copper(II) oxide (CuO) (space group P2/m); r²SCAN+U; calculated band-gap energy 0.75 eV
LaBiTe3 (space group R3m); HSE06; calculated minimum direct energy gap 1.28 eV
BiSb3Te6 (space group R-3m); r²SCAN+rVV10; shear modulus 20 GPa; modulus of elasticity 49 GPa; vs lab value: Bi0.5Sb1.5Te3 (alloy, R-3m): shear modulus 21.1 GPa (initial sample before powdering, 4 mass% excess Te, ultrasonic), Young's modulus 59 GPa (polycrystal, zone melted, parallel to growth direction, PEM)
Li2Mn2N3 (space group C2/m); r2SCAN; net magnetization 0.00 μ_B/atom
MgGa2Te4 (space group I-4); r²SCAN+rVV10; shear modulus 17 GPa; modulus of elasticity 44 GPa
TiTaO4 (space group I-4m2); PBEsol; density 6.66 g/cm^3; energy above the convex hull of competing phases 38 meV/atom; DOS at the Fermi level 0.70 per eV per atom
HfTi3O8 (space group Cm); HSE06+D3; ΔHf -3.28 eV atom⁻¹
ZnAlON (space group Pna21); r²SCANh; cell volume per atom 11.0 A^3/atom
VO2F (space group Cc); a learned potential, harmonic, on a structure that the potential relaxed and DFT didn't; lowest Γ-point optical phonon frequency from a machine-learned potential (negative if imaginary) 74 cm⁻¹; highest Γ-point phonon frequency without LO-TO splitting (machine-learning potential) 1027 cm⁻¹; lowest phonon frequency at cell-doubling wavevectors from a machine-learning potential (negative if imaginary) 88 cm⁻¹; MLIP minimum phonon frequency ω_min (negative if imaginary, otherwise 0) 0 cm⁻¹; highest phonon wavenumber calculated with a machine-learning force field 1048 cm⁻¹; first moment of the normalised phonon DOS from a machine-learned potential 406 cm⁻¹
Cu9Cd3SnSb3S13 (space group R3c); HSE06; calculated band-gap energy 2.07 eV
Ni2MnCl6 (space group P-3m1), temperature: 300; r²SCAN+U+rVV10 (remark: without scattering by spins); phonon thermal conductivity κph in the direction where it is highest, from the Boltzmann equation with r2SCAN+U at 300 K 9.86 W m-1 K-1; average κL at 300 K without isotope scattering (r2SCAN+U, phonon BTE) 6.97 W m-1 K-1; κph,a (300 K, r2SCAN+U BTE) 9.86 W m-1 K-1; lattice thermal conductivity along the b axis at 300 K (BTE, r2SCAN+U) 9.86 W m-1 K-1; phonon thermal conductivity in the c direction at 300 K from the BTE with r2SCAN+U force constants 0.79 W m-1 K-1
Ag3GaAl5 (space group P3m1), spin-orbit: if heavy; r2SCAN; α²F-weighted log-average phonon energy from r2SCAN, including any correction for SOC 14.7 meV; clean-limit London penetration depth (r2SCAN, with any spin-orbit correction) 34 nm; r2SCAN superconducting coherence length in the clean limit, including any spin-orbit correction 1059 nm; relative width of the superconducting gap distribution on the Fermi surface in r2SCAN, with any spin-orbit coupling correction 110 %; λ × mean-squared phonon energy from r2SCAN (SOC correction included, if any) 213 meV²
AuTaO3 (space group P2/m); r²SCAN+rVV10; cell volume per atom 14.3 A^3/atom
LuLF (LiLuF4) (space group P-42c); r2SCAN; ΔHf -3.99 eV atom⁻¹
Ba2AuP (space group I41/amd); AMSET without the carriers' screening of phonons (r²SCAN's bands fitted to HSE06's, with spin-orbit coupling); polar optical phonon (POP) fraction of intrinsic hole scattering at 600 K 96 %; AMSET peak σS² along the most favorable axis divided by σS² along the least favorable axis at equal p-type doping and 600 K 15.4; maximum p-type power factor along the best axis at 600 K from AMSET 15.1 μW/(cm K²); p-type conductivity at p = 10¹⁹ cm⁻³ and 600 K (AMSET) 12 S/cm; AMSET-calculated mobility at 600 K for a hole concentration of 10¹⁹ cm⁻³ 7 cm²/(V s)
Sc5Ta2B12 (space group Immm); r2SCAN; cell volume per atom 10.3 A^3/atom
vanadium(II) oxide (VO) (space group C2/m); r²SCAN+DMFT at 600 K with no U on the anions; photon energy at which an insulator's DMFT absorption coefficient reaches 5 μm⁻¹ 1.5 eV; DMFT solar absorptance of a 200 nm film 63 %; DMFT-calculated linear absorption coefficient for 633 nm light 8.7 per μm; reflectivity at 633 nm (DMFT) 23 %
CsRb2TlNd4Te8 (space group C2/m), temperature: 300; r²SCAN+rVV10; r2SCAN BTE lattice thermal conductivity along c at 300 K 0.60 W m-1 K-1
Si2TeS (space group P1), temperature: 900, bands: hse06, carriers: holes, doping: 19; r²SCAN's bands fitted to HSE06's (with spin-orbit coupling); input bandgap (HSE06+SOC) 1.07 eV
Ga7BN8 (space group Cm), (010) surface; r2SCAN; surface formation energy 2.28 J/m^2
MoRuGe (space group F-43m), (311) surface; r2SCAN; surface formation energy 2.24 J/m^2
DyRhGa5 (space group P4/mmm); r2SCAN; ΔHf -0.63 eV atom⁻¹
LiZnTiWO6 (space group R3), element: W; r²SCAN, initial state alone; average W 4f7/2 binding energy in the initial-state approximation 34.17 eV; site-to-site spread (max − min) of W 4f7/2 binding energies in the initial-state approximation 0.00 eV
Na2PbNiO4 (space group P4122), temperature: 300; r²SCAN+U (remark: without scattering by spins); phonon thermal conductivity κph in the direction where it is highest, from the Boltzmann equation with r2SCAN+U at 300 K 5.60 W m-1 K-1; average κL at 300 K without isotope scattering (r2SCAN+U, phonon BTE) 4.64 W m-1 K-1; κph,a (300 K, r2SCAN+U BTE) 4.14 W m-1 K-1; lattice thermal conductivity along the b axis at 300 K (BTE, r2SCAN+U) 4.14 W m-1 K-1; phonon thermal conductivity in the c direction at 300 K from the BTE with r2SCAN+U force constants 5.60 W m-1 K-1
Ba3MgTe2S3 (space group P21); perturbation theory (r²SCAN); high-frequency dielectric constant used as input to AMSET 5.7
Cs3Hf3Ge3TaO16 (space group R3m); r²SCANh, of the electrons alone, at long wavelengths; linear birefringence 0.005; n 1.595
gamma-lithium iron dioxide; r²SCAN+U; bulk modulus B0 140 GPa; vs lab value: LiFeO2 (disordered rock salt, Fm-3m): bulk modulus 152.8 GPa (300 K, synchrotron powder XRD)
PtSnSe (space group P213), (100) surface plane; r²SCAN+rVV10; surface formation energy 1.14 J/m^2
β-vanadia, temperature: 300; r²SCAN+U+rVV10; phonon thermal conductivity in the c direction at 300 K from the BTE with r2SCAN+U force constants 6.65 W m-1 K-1; vs lab value: V2O5 (Pmmn): thermal conductivity 4.4 W/(m K) (298 K)
NaLi2P (space group Fm-3m); r²SCAN+rVV10; net magnetization 0.00 μ_B/atom
Co11Si28 (space group R-3m); r2SCAN; bulk modulus B0 167 GPa
Hf3ZrN4 (space group Pm-3m); r2SCAN; net magnetization 0.00 μ_B/atom